First-principles data

We ran GFN1-xTB (tight binding) on ordered Sn₀.₅Si₁.₅GeC [P3m1] (+2% biaxial strain in the (0001) plane) and found that its near-Fermi-level density of states (DOS, window half-width ≈ 0.4 eV) is 0.106 states/eV per atom, its strain energy per atom is 7.866 meV/atom and its direction-averaged in-plane stress σip (positive for tension) is 3.558 GPa.
When rutile hafnium(IV) oxide is calculated with GW (G₀W₀@PBE), the computed direct band gap is 5.438 eV. When HfO2 (phase not stated) is measured, the smallest direct gap is 5.9 eV.
We ran r2SCAN meta-GGA on Cu₁₅Al₄ [P4/mmm] (-2% biaxial strain in the (001) plane) and found that its near-Fermi-level density of states (DOS, window half-width ≈ 0.4 eV) is 0.293 states/eV per atom and its direction-averaged in-plane stress σip (positive for tension) is -3.523 GPa.
We ran r2SCAN meta-GGA on TaVN₂ [P3m1] (-3% uniaxial strain along [0001]) and found that its volume is 11.2 Å^3/atom.
We ran HSE06@PBE on rhombohedral CsGeBr3 [R3m] (+1.5% shear strain between [0001] and [11-20]) and found that its computed direct band gap is 0.960 eV.
When Si2CN4 [Aea2] (+2% biaxial strain in the (001) plane, other dimensions held) is calculated with DFT (PBE), the computed VBM–CBM gap is 4.34 eV.
We ran r2SCAN meta-GGA on chalcopyrite ZnGeAs2 [I-42d] (-1.5% biaxial strain in the (110) plane) and found that its electron effective mass is 0.05 m0.
When CSi7 [Pmm2] is calculated with r2SCAN meta-GGA, the incompressibility is 109 GPa.
When GeSi5 [I-4m2] is calculated with DFT (PBE), the cell length a is 3.904 Å, the unit-cell parameter c is 16.55 Å, the crystallographic density Dx is 2.805 g/cm3, the mean NN distance is 2.383 Å, the minimum first-shell distance around Si is 2.375 Å and the maximum distance from Si to its first-shell neighbors is 2.416 Å.
We ran DFT (PBEsol) on HfCoIr₂Si₄ [Pm] and found that its near-Fermi-level density of states (DOS, window half-width ≈ 0.2 eV) is 0.369 states/eV per atom.
We ran r2SCAN meta-GGA on ordered MgTe₀.₂₅Se₀.₇₅ [P4̄3m] and found that its crystallographic density Dx is 3.431 g/cm3, its mean NN distance is 2.611 Å, its cell length a is 6.068 Å and its mean bond length between the Mg site and its 4 nearest neighbours is 2.629 Å.
We ran DFT (PBE) on LiNbO3 [C2/m] and found that its E − E(R3̄c) is 7.54 meV/atom.
When a two-dimensional (2D) nanosheet of tantalum(IV) selenide is calculated with SevenNet-0 (machine-learned potential) (remark: without LO-TO splitting), the highest phonon wavenumber at q = 0 (without LO–TO splitting) is 234 cm⁻¹.
When ZrPt₂NiGe₄ [Pm] (+2% uniaxial strain along [010]) is calculated with DFT (PBEsol), the volume is 16.6 Å^3/atom.
We ran HSE06@PBE on alpha-SnS [Pnma] and found that its computed VBM–CBM gap is 1.43 eV. In experiments on it, the band gap is 1.08 eV (300 K, optical absorption).
When SrBiO₂I [Cmcm] is calculated with r2SCAN meta-GGA, the hole effective mass (harmonic mean over directions) is 1.660 m0.
We ran DFT (PBEsol) on ordered Al₀.₂₅In₀.₂₅Ga₀.₅As [P4̄m2] (-0.75% uniaxial strain along [110]) and found that its computed direct band gap is 0.326 eV.
We ran r2SCAN meta-GGA on Hg2ZnTe3 [C2] (+2% biaxial strain in the (100) plane) and found that its computed direct band gap is 1.233 eV.
When ZnNi₂O₄ [Fd3̄m] is calculated with DFT (PBEsol), the net spin moment is 0.29 Bohr magnetons per atom.
When Ir₂ZnB₂ [I4/mmm] is calculated with DFT (PBE), the ΔEf is -0.30 eV per atom.
We ran rVV10 on SnReS4 [P-6m2] and found that its near-Fermi-level density of states (DOS, window half-width ≈ 0.2 eV) is 0.392 states/eV per atom.
When Sr₃Mg₃N₄ [P2/m] is calculated with DFT (PBE), the volume is 18.7 Å^3/atom.
When WC-type tungsten mononitride is calculated with PW91, the density of states at the Fermi energy is 0.526 states/eV per atom and the average electron speed at the Fermi level is 6.928 10⁵ m/s.
We ran SevenNet-l3i5 (machine-learned potential) on SnPbSi₂Ge₄ [Pm] and found that its ΔEf is 0.10 eV per atom.
When Mg₂ZnO₃ [Immm] (-1% biaxial strain in the (010) plane) is calculated with DFT (PBE), the cell length a is 2.999 Å, the unit-cell parameter b is 4.312 Å, the unit-cell parameter c is 8.982 Å, the crystallographic density Dx is 4.632 g/cm3, the mean NN distance is 2.107 Å and the minimum first-shell distance around O is 2.096 Å.
When LuGaAl₂O₆ [Cm] is calculated with DFT (PBEsol) (remark: doubtful), the ΔEf is -2.72 eV per atom.
When YInN₂ [P4/mmm] is calculated with LDA (VWN) (remark: doubtful), the near-Fermi-level density of states (DOS, window half-width ≈ 0.2 eV) is 0.048 states/eV per atom.
We ran PBE0 on ordered GaP₀.₂₅As₀.₇₅ [Pc] (+1% biaxial strain in the (010) plane) and found that its computed direct band gap is 2.234 eV. Experiment gives GaP0.25As0.75 (alloy, F-43m) a band gap of 1.72 eV (film, photoluminescence).
When α-Ga2O3 [R-3c] is calculated with HSE06+D3(BJ), the computed direct band gap is 4.807 eV. In the lab, it shows a smallest direct gap of 5.3 eV (α (corundum)).
We ran DFT-LDA on AlB₃N₄ [Pmm2] and found that its volume is 10.0 Å^3/atom.
When cubic perovskite SrTaO3 [Pm-3m] is calculated with DFT (PBE) (remark: doubtful), the near-Fermi-level density of states (DOS, window half-width ≈ 0.2 eV) is 0.224 states/eV per atom.
We ran rSCAN on ordered Mg₀.₂Cd₀.₄Zn₀.₄Te [Imm2] (+2% biaxial strain in the (001) plane) and found that its hole effective mass (harmonic mean over directions) is 0.271 m0.